DFT results

DFT (r2SCAN) predicts that AgAl in I4mm has a lattice constant a of 4.001 Å and a unit-cell edge length c of 24.66 Å.
Experimentally, CdLiBO3 (P-6) has a = 8.324, c = 3.264 Å (diffraction). DFT (r2SCAN) gives hexagonal CdLiBO$_{3}$ a lattice constant a of 8.312 Å and a unit-cell edge length c of 3.254 Å.
DFT (r2SCAN) predicts that Ni incorporated on the Fe sublattice (next to 2 Fe and 10 Mn) in Fe$_{3}$Mn$_{13}$ in Amm2 (sublattice concentration 1/6) (remark: doubtful) has a lattice constant a of 7.522 Å, a lattice parameter b of 7.398 Å, a unit-cell edge length c of 7.718 Å, an average nearest-neighbor distance at the 12-coordinate dopant site of 2.656 Å and a volume change per atom of 2.393 %.
DFT (r2SCAN) predicts that Pd$_{2}$AsTe in P2$_{1}$/c has a lattice constant a of 8.255 Å, a lattice parameter b of 6.547 Å, a unit-cell edge length c of 5.883 Å, a mass density of 8.745 g/cc, a mean nearest-neighbor separation of 2.573 Å and a β (conventional cell) of 97.17 deg.